First-principles data

Crystal & Symmetry & Theory & C$_{33}$ [GPa] & C$_{44}$ [GPa] & Hill-averaged Poisson ratio & v$_L$ (polycrystal) [km/s] & Polycrystalline transverse sound velocity [km/s] & θ$_D$ from elastic constants [K] & expt. \\
\hline
barium molybdate (BaMoO$_4$) & I4$_1$/amd, no. 141 & HSE06 hybrid DFT & 134.4 & 16.21 & 0.371 & 4.132 & 1.872 & 234.9 & BaMoO4 (I41/a): Debye temperature 295 K (calorimetric, relaxation calorimetry at very low temperatures) \\
NbGeAs & P4/nmm & DFT (PBEsol) & 324.4 & 74.98 & 0.252 & 5.896 & 3.396 & 439.8 & - \\
Y$_4$Au$_2$ZnGa & R$\bar{3}$m, no. 166 & DFT (PBEsol) & 124.5 & 25.24 & 0.342 & 3.836 & 1.881 & 223.2 & - \\
VNb$_3$C$_2$N$_2$ & P3m1, no. 156 & r2SCAN meta-GGA & 784.1 & 114.0 & 0.269 & 8.348 & 4.692 & 706.5 & - \\
PtNi$_2$Ge$_4$ & R$\bar{3}$m, no. 166 & HSE06 hybrid DFT & 285.5 & 59.11 & 0.338 & 4.741 & 2.344 & 316.6 & - \\
CsRbBr$_2$Cl$_4$ & R$\bar{3}$m, no. 166 & HSE06 hybrid DFT & 27.84 & 4.13 & 0.313 & 2.213 & 1.154 & 118.9 & - \\
Na$_2$MgH$_4$ & I4/mmm, no. 139 & AM05 & 58.01 & 25.32 & 0.192 & 6.688 & 4.129 & 580.7 & - \\
Ag₂BeGeS₄ & I4̄2m & r2SCAN meta-GGA & 119.7 & 29.96 & 0.336 & 4.870 & 2.421 & 299.3 & - \\